Calculated properties

Formula; Space group; System; Functional; Remark; Result; experiment
InSbSSe2; P3m1, No. 156; +1.5% shear deformation between [11-20] and [1-100]; HSE06+D3(BJ); -; lowest optical phonon at the zone centre (negative if imaginary) 43.39 cm⁻¹; -
ZnHg3Se4; Amm2; -; PBEsol; without LO-TO splitting; highest zone-center phonon 197 cm-1; -
KAuTe2; P4/mbm, No. 127; -; PET-OMat-S (machine-learned potential); without LO-TO splitting; highest zone-center phonon 172 cm-1; -
ordered Ga0.5Al0.5BN2; Amm2, No. 38; -; HSEsol; -; calculated band gap 4.30 eV; -
BeCd3Te2Se2; Cmm2, No. 35; -; PBEsol+D3(BJ); -; electron effective mass 0.11 m_e; -
BeCdGe2Bi4; I-4, No. 82; -; r2SCAN; -; "density 7.288 g/cm³; mean distance to the nearest neighbour 2.649 Å; lattice constant a 6.307 Å; lattice constant c 12.63 Å; mean distance from the Bi site to its 4 nearest neighbours 2.736 Å"; -
BaGaAlS4; P4/nbm, No. 125; -; PET-OMat-S (machine-learned potential); -; bulk modulus 30 GPa; -
BaAu2SnTe2Se2; C2, No. 5; -; BEEF-vdW; -; electron effective mass 0.45 m_e; -
KLi2PS4; I-42m, No. 121; -; PBEsol; -; "hole mass (harmonic mean over directions) 2.628 m_e; shear modulus (Hill average) 17.14 GPa; Young's modulus (Hill average) 43.44 GPa; elastic constant C11 61.11 GPa; elastic constant C12 26.91 GPa"; -
Ba2IrO4; I4/mmm; +1% biaxial strain in the (110) plane; HSE12+SOC; -; volume 15.4 Å³/atom; -
ordered Sn0.25Si0.5Ge0.25; Imm2, No. 44; -; PET-OMat-S (machine-learned potential); -; formation energy 0.13 eV/atom; -
Fr2RbBiH3F3; Fmm2, No. 42; -; PBEsol; -; formation energy -1.29 eV/atom; -
TaIrGe; F-43m, No. 216; -; r2SCAN; -; "density 13.82 g/cm³; mean distance to the nearest neighbour 2.591 Å; lattice constant a 5.984 Å; mean distance from the Ge site to its 4 nearest neighbours 2.591 Å"; a = 5.966 Å (cubic half-Heusler (LiAlSi-type), powder XRD)
MoZrSnSe6; R3, No. 146; -; HSE06; -; calculated smallest direct gap 0.334 eV; -
IrGaS; Pmn2_1, No. 31; -; PET-OMat-S (machine-learned potential); -; formation energy -0.40 eV/atom; -
GeSi11; P3m1; -; HSE06; -; calculated band gap 0.97 eV; -
In2Ga2Te3Se3; Cm; -; PET-OMat-S+D3(BJ) (machine-learned potential); -; "shear modulus (Hill average) 13.10 GPa; Young's modulus (Hill average) 34.47 GPa; highest zone-centre vibration of the computed cell 244.4 cm⁻¹; energy of mixing from InGaSe3 and InGaTe3 in the Cmc21 structure 19.94 meV/atom; Poisson's ratio (Hill average) 0.315"; -
Na2ThAs2; P-3m1, No. 164; -; PBEsol; -; electron effective mass 0.52 m_e; -
RuRh2; I4/mmm, No. 139; -; r2SCAN; -; volume 13.6 Å³/atom; -
InAl3As4; P-43m; +1.6% uniaxial strain along [001]; r2SCAN; without LO-TO splitting; highest zone-center phonon 369 cm-1; -
Pd2Cl5F3; Cm, No. 8; -; r2SCAN+SOC; -; volume 19.3 Å³/atom; -
Ba3SrNb2O9; P-3m1; -; PBEsol; -; volume 15.5 Å³/atom; Ba3SrNb2O9 (P63/mmc): volume 16.33 Å³/atom (diffraction)
AgCd; P4/mmm, No. 123; -; PBEsol; -; "density of states within about 0.2 eV of the Fermi level 0.256 states/eV per atom; mean Fermi velocity 15.06 10⁵ m/s; Drude plasma energy (mean over directions) 9.164 eV; Drude plasma energy (in the basal plane) 9.125 eV; Drude plasma energy (along c) 9.241 eV; resistivity times mean free path, ρλ (mean over directions) 8.775 10⁻¹⁶ Ω m²"; -
BeHg2Zn2Se5; I-4m2, No. 119; +2.4% [100] uniaxial strain, lateral dimensions fixed; HSE06; -; lowest optical phonon at the zone centre (negative if imaginary) 27.18 cm⁻¹; -